Computed values

With HSE, we obtain for the (100) facet of ordered Ta0.5Nb0.5N (space group Imm2, #44) (7.2 Å thick) a theoretical E_gap of 0.0 eV.
Calculations on a nanosheet of MoSeTe (space group P6_3mc, #186) (2L) with HSE06@PBE yield a theoretical minimum direct energy gap of 1.423 eV.
Calculations on the (11-20) facet of Ga2NP (space group P3m1, #156) (3.5 Å thick) with WC yield an ionization potential of 5.5 eV.
Calculations on the (010) surface of GeSnO4 (space group Cmmm) (10.0 Å film) with GGA-PBE yield an average distance from each atom to its closest neighbor of 1.957 Å, a film thickness t from the outermost nuclear positions of 9.128 Å and a smallest interatomic separation of 1.873 Å.
Calculations on C3Ta2V (space group I4/mmm, #139) with GGA-PBE yield a unit-cell edge length a of 3.108 Å and a cell length c of 13.23 Å.
Calculations on the (110) facet of Co2MnTi (space group Fm-3m, #225) (4.0 Å thick) with revPBE (remark: doubtful) yield an electronic density of states near the Fermi level (within about 0.2 eV) of 0.958 states/eV per atom, a DOS spin polarization near E_F of -5.75 % and a maximum atom-resolved spin moment of 3.042 μ_B.
With GGA-PBE, we obtain for the (11-20) facet of N2SiZn (space group R3m, #160) (7.7 Å thick) an ionization potential of 5.5 eV.
With DFT-LDA, we obtain for a nanosheet of CdCl2 an ionization potential of 8.1 eV.
Calculations on a copper dopant on a zinc site in O3SiZn (space group R32, #155) (1 out of 8) with GGA-PBEsol yield an energy of substitution of 2.3 eV.
Calculations on PtPd3Ni2Si3 (space group Amm2) with r²SCAN (remark: doubtful: it includes the strain energy of another functional's geometry) yield a formation enthalpy of -0.6 eV per atom.
Calculations on a sheet of PbI2 (space group Cmce) (2 layers) with rev-vdW-DF2 yield an average electron effective mass of 0.25 mₑ.
Calculations on a sheet of WVS4 (space group C2/m) (4 layers) with PBE+rVV10L yield an electronic density of states near the Fermi level (within about 0.2 eV) of 0.493 states/eV per atom.
With PBE+D3(BJ), we obtain for a tin dopant on an aluminum site (site 2 of 3) in ordered Ga0.5Al1.5O3 (space group R3, #146) (Sn doping level: 16.7%) (remark: doubtful: the moment doesn't fit the electron count, so bands are partly filled on this k-mesh) a total spin moment per cell of 0.533 μ_B and a maximum atom-resolved spin moment of 0.352 μ_B.
With MACE-MPA-0 (machine-learned potential), we obtain for zircon-type BO4Ta a formation enthalpy of -2.9 eV per atom.
With GGA-PBE, we obtain for a tin dopant on an indium site (site 3 of 4) in AlIn2P2Sb (space group P3m1, #156) (1 out of 12) a theoretical ε(lowest unoccupied) − ε(highest occupied) of 0.000 eV.
With GGA-PBEsol, we obtain for an indium dopant on a scandium site in GaN3Sc2 (space group P-3m1, #164) (1 out of 8) an energy of substitution of 4.7 eV.
With HSE, we obtain for a nanosheet of CdCl2-type Br2Cd (2L) a theoretical E_gap of 4.3 eV. As measured, bulk Br2Cd (R-3m) has a band gap of 4.47 eV.
Calculations on Ac4O4BrCl3 (space group I4mm) with PBE0 (remark: doubtful: it includes the strain energy of another functional's geometry) yield a ΔE_mix vs. P4/nmm AcOCl and P4/nmm AcOBr of 5.104 meV/atom.
With MACE-MPA-0 (machine-learned potential), we obtain for Co2FeP2W (space group Pmn2_1, #31) a formation enthalpy of -0.5 eV per atom.
Calculations on the (110) surface of B2 ScRh (space group Pm-3m) (11.3 Å film) with SCAN yield a work function of 4.1 eV.
Calculations on ordered LiTa0.75Nb0.25O3 (space group R3, #146) with GGA-PBEsol yield a theoretical E_gap of 3.5 eV. Measurements on LiTa0.75Nb0.25O3 (alloy, R3c) find a band gap of 4.18 eV (diffuse reflectance).
Calculations on the (010) facet of ordered W0.25Mo0.75 (space group Cmmm, #65) (8.9 Å thick) with DFT-LDA (remark: doubtful: it includes the strain energy of another functional's geometry) yield a γ_surf of 3.3 J/m².
Calculations on the (11-20) surface of InAlO3 (space group R3m) (4.9 Å film) with HSE06@PBE yield a CBM depth below vacuum of 4.6 eV.
With PET-OMAD-S (machine-learned potential), we obtain for ordered Sr1.5Ca1.5AuZn (space group Amm2, #38) a formation enthalpy of -0.4 eV per atom.
With GGA-PBE, we obtain for beta-AlCo a unit-cell edge length a of 2.851 Å. In experiments on AlCo (Pm-3m), a = 2.88 Å (β, B2, CsCl type, phase in Co-Al-W alloys).
With r²SCAN, we obtain for a neutral vacancy on the silicon sublattice (site 3 of 3) in C4Si3Ta (space group Cm, #8) (cell size N_atoms = 24) (remark: doubtful: a label or description may not fit the structure that was computed) an electronic density of states near the Fermi level (within about 0.4 eV) of 0.246 states/eV per atom.
With HSE06+D3(BJ), we obtain for a neutral vacancy on the sodium sublattice (site 3 of 3) in BiNa3O4 (space group P2/c, #13) (cell size N_atoms = 32) a theoretical ε(lowest unoccupied) − ε(highest occupied) of 1.964 eV, a total spin moment per cell of 1 μ_B and a maximum atom-resolved spin moment of 0.445 μ_B.
Calculations on the (100) surface of GeHfO4 (space group Cmmm) (9.8 Å film) with GGA-PBE yield an ionization potential of 7.6 eV.
Calculations on cubic Laves phase LaPt2 with PET-OMat-S (machine-learned potential) yield a formation enthalpy of -1.1 eV per atom.
Calculations on H3LiMg (space group R3c, #161) with PBE+D3 yield a theoretical minimum direct energy gap of 4.445 eV.
Calculations on AlGaInN3 (space group Cm, #8) with PET-OMAD-S (machine-learned potential) yield a B_0 of 165 GPa.
With GGA-PBE, we obtain for Te substituting for As in zinc-blende GaAs (space group F-43m) (1 in 16) a unit-cell edge length a of 5.821 Å, an average of the 4 shortest interatomic distances from the doping site of 2.737 Å and a ΔV_atom/V_atom of 2.826 %.